First-principles data

BaCdO2 (space group Pnma) by DD-RSH-CAM with spin-orbit coupling -> calculated electronic band gap 3.17 eV
AlLi₅Cl₈ (space group Cmmm), (010) face by band alignment in G0W0 (on r2SCAN's bands) -> ionisation energy of the most stable surface (G₀W₀) 9.78 eV, depth of the G0W0 conduction band minimum below the vacuum level at the most stable surface 1.05 eV
cubic antiperovskite Ca₃GeO (space group Pm3̄m) by r2SCAN -> G 56 GPa, Young's modulus (Y) 130 GPa
AlMn₈NbHf₂ (space group P3m1) by r2SCAN -> max. atomic moment 3.84 μB, μ_0M_s 0.33 T, absolute DOS spin polarization at E_F 2 %
scandium sesquichloride (space group C2/m) by HSE06 -> calculated minimum vertical gap between the valence and conduction bands 1.12 eV
sodium indate (space group R3̄m) by G0W0@r2SCAN -> calculated E_g (G0W0) 4.30 eV [observed: band gap = 3.9 eV (rhombohedral delafossite, powder, diffuse reflectance spectroscopy)]
TaTiC (space group C2/m), (201) face by r2SCAN -> surface energy σ 2.66 J m⁻²
ordered Hf₀.₅Ti₀.₅O₂ (space group P2₁2₁2), (111) face by band alignment (HSE06, as a correction to r2SCAN) (remark: about 0.6 eV more on a face of like energy) -> valence-band discontinuity ΔE_v seen by holes from cubic SiC (HSE06 hybrid functional) 1.89 eV
LaYBi (space group P4/nmm) by r2SCAN -> magnetization M 0.05 μB per atom
Fe₁₄MnSi (space group Cmmm), (010) face by r2SCAN -> surface energy σ 2.38 J m⁻²
BeTaB (space group P6₃/mmc) by r2SCAN -> bulk modulus B_0 254 GPa
CdAg₂SiSe₄ (space group I4̄2m) by r2SCAN+rVV10 -> magnetization M 0.00 μB per atom
MgZn7Se8 (space group F-43m) by HSE06 -> calculated electronic band gap 2.42 eV
Zn₁₆Si₁₆Sb₃₁O (space group C2) by HSEsol -> atomic volume 26.7 Å³ per atom
Cu₄SbP₁₀ (space group R3m) by r2SCAN -> formation energy per atom -0.13 eV atom⁻¹
SrK₄I₆ (space group R3̄c) by r2SCAN+rVV10 -> density 3.53 g/cc, decomposition energy ΔE_d (compound minus competing phases) 29 meV per atom, cohesive energy per atom 3.04 eV atom⁻¹
Ti₂Ca₂O₅Cl₂ (space group I4/mmm) by r2SCAN+rVV10 -> magnetization M 0.00 μB per atom
HfTaSe (space group P4/nmm) by rev-vdW-DF2 -> density 12.31 g/cc, decomposition energy ΔE_d (compound minus competing phases) 50 meV per atom, D(E_F) 0.66 per eV per atom
ordered TiGe₀.₅Si₁.₅ (space group Pmmn) by revTPSS -> atomic volume 14.3 Å³ per atom
magnesium tetraphosphide (space group P2₁/c) by evGW0 -> calculated electronic band gap 1.41 eV
ZrHfN (space group Pmn2₁), (012) face by RPBE -> RPBE molecular adsorption energy of N₂ -3.07 eV
AlGe (space group Pbca), (001) face by r2SCAN -> surface energy σ 0.87 J m⁻²
Sc₂CSe (space group P6₃/mmc) by HSE06 -> calculated electronic band gap 0.00 eV
CdCu₂GeTe₃Se (space group Cm) by HSE06 -> HSE06 hole complexity factor 0.9, m_h* in the lightest direction (HSE06) 0.25 m_e, largest eigenvalue of the HSE06 hole effective mass tensor 0.87 m_e, HSE06 minimum direct VB1–VB2 splitting near the VBM 0.06 eV, assured hole Fermi surface complexity factor (HSE06) 0.9, assured DOS mass m_d* for holes from HSE06 0.42 m_e
MnVO4 (space group Cmcm) by r2SCAN -> magnetization M 0.00 μB per atom
ZnFeTiP₃O₁₂ (space group R3c) by r2SCAN+U -> density 3.48 g/cc, decomposition energy ΔE_d (compound minus competing phases) 9 meV per atom
In₅LiS₈ (space group F4̄3m) by r2SCAN+rVV10 -> atomic volume 22.4 Å³ per atom
Sr₂P₂S₆ (space group P2₁/c) by r2SCAN -> bulk modulus B_0 32 GPa
Al₅Sr₂Ba (space group P6₃/mmc) by r2SCAN -> atomic volume 27.2 Å³ per atom
La₄S₂I₃ (space group P3̄m1) by r2SCAN+rVV10 -> work function Φ for the most stable facet and termination 3.97 eV
copper germanium telluride (space group Imm2), (100) face by r2SCAN+rVV10 -> work function φ 5.01 eV
InZn₂CuSe₄ (space group I4̄2m) by HSE06+D3 -> magnetization M 0.00 μB per atom